Simulation summary

Q: What does PBE give for ordered Hf0.5Zr0.5 [P-6m2, hexagonal] (remark: doubtful: the average over energy may be far from the value at the Fermi level itself, and can even change the other way)?
A: The DOS within ~0.4 eV of E_F is 1.006 states/eV per atom.

Task: estimate the PBE+D3(BJ) result for chalcopyrite copper aluminum telluride.
Answer: theoretical smallest valence-to-conduction band gap at the same k-point 1.197 eV
When CuAlTe2 (I-42d) is measured, the band gap is 2.18 eV (single crystal, 80 K, absorption edge from transmission and reflection).

Q: What does PET-OMat-S (machine-learned potential) give for a neutral Zr-on-W antisite in ZrWS2 [Pmm2] (32-atom cell, from the pure elements)?
A: The ΔE_f is -3.53 eV.

Task: estimate the PBEsol result for a (11-20) slab of MgHgZn3S5 [R3m, rhombohedral] (5.8 Å film).
Answer: EA 3.85 eV